Simulation summary

Within DFT (r2SCAN), MgCuSi (P4/nmm) is found to have a net spin moment of 0.00 μB/atom.

Within hybrid DFT (HSE06), AuLaO3 (Ama2, No. 40) is found to have a ΔEf of -1.91 eV atom⁻¹.

B2Pd4Rb (Cmmm, No. 65) was studied in r²SCAN+rVV10, where its ΔEf equals -0.04 eV atom⁻¹.

Within hybrid DFT (HSE06), Cs2InNbSe4 (I-42m, No. 121) is found to have a calculated band gap Eg of 1.83 eV.

Within DFT (r2SCAN), Al2Cs2O10Sn3 (C2/m, No. 12) is found to have an atomic volume of 13.4 Å³ per atom.

AgLi3S2 (Ibam, No. 72) was studied in DFT (PBE), where its net spin moment equals 0.00 μB/atom.

Within r²SCAN+rVV10, Co2SiSe3 (P21) is found to have an atomic volume of 15.3 Å³ per atom.

Within DFT (r2SCAN), Lu2O5Se (Cmc21, No. 36) is found to have a ΔEf of -2.73 eV atom⁻¹.

Within DFT (PBE), sodium nitrate (R3m, No. 160) is found to have a ΔEf of -0.91 eV atom⁻¹. As measured, NaNO3 (R-3c) has a formation enthalpy of -470 kJ/mol (at 298 K, from a table of selected values).

cesium sodium lanthanum bromide (I4/m, No. 87) was studied in HSEsol, where its calculated band gap Eg equals 5.64 eV.

Within hybrid DFT (HSE06), Ag2AuSbS3 (Cc) is found to have a calculated minimum direct band gap of 2.27 eV.

Within r²SCAN+rVV10, As2MgZn2 (P-3m1, No. 164) is found to have a ΔEf of -0.43 eV atom⁻¹.

Within DD-RSH-CAM with spin-orbit coupling, BiBr6K3 (R3, No. 146) is found to have a calculated smallest vertical gap relative to the band gap Eg, both from DD-RSH-CAM of 0.07 eV.

Nb3Sc2Si4 (Pnma, No. 62) was studied in DFT (r2SCAN), where its atomic volume equals 16.8 Å³ per atom.

Within DFT (r2SCAN), MgBe2O3 (Pbcn) is found to have a net spin moment of 0.00 μB/atom.

Within r²SCAN+rVV10, Cs3O18Sb5Zn4 (P321, No. 150) is found to have a calculated band gap Eg of 2.50 eV.

Within DFT (r2SCAN), Co9Ni7H4 (P-3m1) (remark: the magnetic order is undecided) is found to have a maximum on-site magnetic moment of 1.99 μ_B, a spontaneous magnetization of 1.21 T, an absolute DOS spin polarization at EF of 56 % and an energy of the lowest non-ferromagnetic order relative to the ferromagnetic state of 0.0 meV per magnetic atom.

AuBa4BiPb (I212121, No. 24) was studied in DFT (PBE), where its atomic volume equals 42.6 Å³ per atom.

lead fluoride (P4/nmm, No. 129) was studied in hybrid DFT (HSE06), where its calculated minimum direct band gap equals 5.30 eV. Experiment gives PbF2 (cubic, Fm-3m) a band gap of 5.0 eV.

Within r²SCAN+U, Fe3O6Tc (P1, No. 1) is found to have a maximum on-site magnetic moment of 3.87 μ_B and a spontaneous magnetization of 0.33 T.

GdGaAl (Pnma) was studied in DFT (r2SCAN), where its net spin moment equals 2.58 μB/atom.

Within hybrid DFT (HSE06), FNaRaSe (P4/nmm, No. 129) is found to have a calculated minimum direct band gap of 3.41 eV, a D_calc of 5.58 g/cc and an E_hull (compound itself excluded from the hull) of 36 meV/atom.

Cu8Rb3S6 (C2/m, No. 12) was studied in DFT (PBE), where its atomic volume equals 19.8 Å³ per atom. In the lab, Cu8Rb3S6 (C2/m) shows a volume of 19.62 Å³/atom (diffraction).

YAlF6 (P4122) was studied in PBE0, where its ΔEf equals -4.00 eV atom⁻¹.